First-principles data

| formula | symmetry | system | theory | ionization potential [eV] | measured |
|---|---|---|---|---|---|
| Ca2MgS3 | Immm | (100) surface, 11.6 Å film | HSE06 hybrid DFT | 5.18 | - |
| cadmium metastannate | R3c, No. 161 | (11-20) face, 11.1 Å thick layer | PBEsol+D3 | 6.37 | - |
| PoHgSe2 | C2/m, No. 12 | ultrathin sheet, number of layers: 3 | r²SCAN+D3(BJ) | 5.12 | - |
| SrSbO2Cl | P21/m | (010) surface, 8.3 Å film | HSE06 hybrid DFT | 6.09 | - |
| rubidium tin trichloride | P21/m, No. 11 | (100) face, 22.0 Å thick layer | r2SCAN meta-GGA | 6.05 | - |
| K2AgAuS2 | C2/m | (010) surface, 12.6 Å film | DFT (PBEsol) | 4.67 | - |
| MgCd2HgTe4 | R3m | (11-20) surface, 9.2 Å film | WC | 5.35 | - |
| aluminum nitride | P42/mnm, No. 136 | (110) face, 5.6 Å thick layer | HLE17 | 7.10 | AlN (P63mc): ionisation energy = 9.5 eV (air-exposed epitaxial film, unchanged after sputter and anneal, synchrotron ARUPS) |
| NaIrS2 | P-3m1, No. 164 | (10-10) face, 9.4 Å thick layer | r2SCAN meta-GGA | 4.63 | - |
| barium hexafluorosilicate | Fm-3m, No. 225 | (110) face, 6.0 Å thick layer | rev-vdW-DF2 | 7.98 | - |
| Ga2PSb | Cm, No. 8 | (010) face, 10.2 Å thick layer | r²SCAN+D3(BJ) | 5.07 | - |
| LaNiO6I | P312, No. 149 | (11-20) face, 5.2 Å thick layer | r2SCAN meta-GGA | 6.29 | - |
| SrCuSF | P4/nmm | (100) surface, 5.8 Å film | SG4 | 3.38 | - |
| Mg3SnSe4 | I-42m | (100) surface, 15.4 Å film | r2SCAN meta-GGA | 5.52 | - |
| rock salt potassium bromide | - | (001) face, 19.7 Å thick layer | PBEsol+D3(BJ) | 5.74 | KBr (Fm-3m): ionisation energy = 8.37 eV (photoelectric threshold) |
| tin monosulfide | I4/m, No. 87 | (100) face, 11.1 Å thick layer | MS-PBEl | 5.13 | SnS (Pnma): ionisation energy = 4.71 eV (single crystal, (100) face, XPS valence band edge and secondary electron cutoff) |
| orthorhombic beryllium silicon nitride | Pna21, No. 33 | (100) face, 10.0 Å thick layer | WC | 5.62 | - |
| RbScO2 | - | (110) film, about 10 Å thick (on the ordered crystal's own axes), with K for the outermost Rb | DFT (PBEsol) | 4.51 | - |
| B5P2AsSb2 | Imm2 | (010) surface, 6.8 Å film | HSE06 hybrid DFT | 5.26 | - |
| CdClI | P21/m, No. 11 | ultrathin sheet, number of layers: 2 | DFT-LDA | 6.59 | - |
| GaAlTe3 | Cc, No. 9 | (010) face, 18.9 Å thick layer | DFT (PBEsol) | 4.96 | - |
| GaAl3As2Sb2 | P3m1 | (11-20) surface, 6.3 Å film | DFT-LDA | 5.18 | - |
| Ag2TeI4 | I4/m, No. 87 | (101) face, 11.0 Å thick layer | DFT-LDA | 5.54 | - |
| NbGaF6 | - | film with its surfaces parallel to the (001) planes, with a thickness of about 13 Å, orientation given in the ordered crystal's own axes | WC | 7.35 | - |
| Ta2SnO6 | C2/m | (010) surface, 7.7 Å film | r²SCAN+rVV10 | 5.69 | - |
| Cd2Hg2ZnS5 | Cm, No. 8 | (010) face, 8.1 Å thick layer | DFT (PBEsol) | 5.82 | - |
| CsAuSe3 | C2/c, No. 15 | (001) face, 3.5 Å thick layer | BLYP | 4.26 | - |
| beryllium diphosphide | P41212, No. 92 | (001) face, 12.7 Å thick layer | MS2 | 5.64 | - |
| YHOSe | P21/m, No. 11 | (010) face, 5.9 Å thick layer | r²SCAN+D3(BJ) | 4.95 | - |
| Mn2NiO8 | P-3 | sheet, 2 layers | rVV10 | 7.81 | - |
| strontium pyroniobate | C2/m, No. 12 | (110) face, 5.6 Å thick layer | r2SCAN meta-GGA | 6.72 | - |
| NiVO4 | C2/c, No. 15 | (110) face, 4.5 Å thick layer | HSE06 hybrid DFT | 8.33 | - |